Simulation summary

We ran DFT (PBEsol) on GaS (Pnnm) and found that its average volume per atom is 22.0 Å3/atom. In the lab, GaS (P63/mmc) shows a volume of 21.57 Å³/atom (diffraction). We ran r2SCAN meta-GGA on In3B3As2Sb4 (P3m1) and found that its average volume per atom is 23.5 Å3/atom. We ran rev-vdW-DF2 on Ru4NbMoTi2 (P4/mmm) and found that its average volume per atom is 14.9 Å3/atom. We ran r2SCAN meta-GGA on WHgN2 (P6_3/mmc) and found that its average volume per atom is 13.1 Å3/atom. We ran WC on La3SbBiAs (C2/c) and found that its average volume per atom is 32.6 Å3/atom. When HgAg2SiSSe3 (Cm) is calculated with HSE06 hybrid DFT, the average volume per atom is 25.1 Å3/atom. When Ga2BP3 (Cmc2_1) (+1.5% uniaxial strain along [010]) is calculated with r2SCAN meta-GGA, the average volume per atom is 17.1 Å3/atom. When BaLaZn4 (P6/mmm) is calculated with SG4, the average volume per atom is 24.4 Å3/atom. We ran DFT (PBEsol) on Hf4AsGeN2 (P-6m2) and found that its average volume per atom is 14.9 Å3/atom. When FeMo2 (P-3m1) (at 2.5 GPa) is calculated with DFT (PBEsol), the average volume per atom is 13.8 Å3/atom. When TiPd2 (I4/mmm) is calculated with AM05, the average volume per atom is 14.9 Å3/atom. We ran optB86b-vdW on TaLaSi (P4/nmm) and found that its average volume per atom is 22.6 Å3/atom. When SrCoS2O8 (C2/m) is calculated with DFT (PBEsol), the average volume per atom is 12.9 Å3/atom. When ordered Ta2.5Nb1.5Pt (Amm2) is calculated with PET-MAD-S 1.6 (machine-learned potential), the average volume per atom is 17.4 Å3/atom. We ran DFT (PBEsol) on Ga2ScLa (Fm-3m) and found that its average volume per atom is 22.0 Å3/atom. We ran r2SCAN meta-GGA on In4NAs3 (R3m) (-0.8% biaxial strain in the (0001) plane) and found that its average volume per atom is 24.8 Å3/atom. When CsRbAuF6 (Cm) (+2% biaxial strain in the (010) plane) is calculated with PET-MAD-S 1.6 (machine-learned potential), the average volume per atom is 18.2 Å3/atom. We ran DFT (PBEsol) on FeRbSe2 (C2/c) (+0.8% biaxial strain in the (010) plane) and found that its average volume per atom is 28.0 Å3/atom. We ran r2SCAN meta-GGA on V2ZnTe4 (C2/m) and found that its average volume per atom is 24.9 Å3/atom. We ran DFT (PBEsol) on InLa2Ge (Amm2) and found that its average volume per atom is 28.7 Å3/atom. We ran PET-OMat-S (machine-learned potential) on LuCaS2 (R-3m) and found that its average volume per atom is 21.0 Å3/atom. When HgMg5S2Te4 (P3m1) is calculated with DFT (PBEsol), the average volume per atom is 29.6 Å3/atom. When Sr2Ge (Fm-3m) is calculated with DFT (PBEsol), the average volume per atom is 36.2 Å3/atom. In the lab, Sr2Ge (Pnma) shows a volume of 33.67 Å³/atom (diffraction). We ran LDA+SOC on Al10MoNb (P312) and found that its average volume per atom is 15.3 Å3/atom. When ordered Li0.5Rb0.5NaS (P4mm) is calculated with WC, the average volume per atom is 24.7 Å3/atom. When SrSbBiO6 (P312) (+1.5% uniaxial strain along [11-20]) is calculated with OFR2, the average volume per atom is 15.3 Å3/atom. We ran r2SCAN meta-GGA on SrPt3Ga2 (P6/mmm) and found that its average volume per atom is 18.4 Å3/atom. When LiH (R3m) is calculated with BLYP, the average volume per atom is 8.4 Å3/atom. In experiments on LiH (Fm-3m), the volume is 8.45 Å³/atom (diffraction). We ran DFT (PBEsol) on BiScBa2O6 (Fm-3m) and found that its average volume per atom is 14.5 Å3/atom. When SnCdSTe (Cm) is calculated with r2SCAN meta-GGA, the average volume per atom is 31.4 Å3/atom. We ran MACE-MPA-0 (machine-learned potential) on HfBaS3 (R-3c) and found that its average volume per atom is 24.8 Å3/atom. When ZnAgSrGe2 (I-4m2) is calculated with r2SCAN meta-GGA, the average volume per atom is 20.8 Å3/atom.